rhombohedral LuGaAl₂O₆ in R3 was studied in LDA, where its mean electronic relative permittivity equals 3.879, its long-wavelength refractive index (mean over directions) equals 1.970 and its birefringence (extraordinary less ordinary index) equals -0.053.
monoclinic MgZn₂Si₃N₆ in Cm was studied in PBE+D3(BJ) (remark: doubtful), where its mean electronic relative permittivity equals 5.462.
Within PBE, rhombohedral CsO₃Cl in R3m is found to have a mean electronic relative permittivity of 2.376, a long-wavelength refractive index (mean over directions) of 1.541 and a birefringence (extraordinary less ordinary index) of -0.112. As measured, it has a refractive index of 1.587 (powder, at 589 nm, in the basal plane, grain immersion in white light).
zero-dimensional perovskite Cs4PbBr6 in R-3c was studied in PBE, where its mean electronic relative permittivity equals 2.973, its long-wavelength refractive index (mean over directions) equals 1.724 and its birefringence (extraordinary less ordinary index) equals 0.014.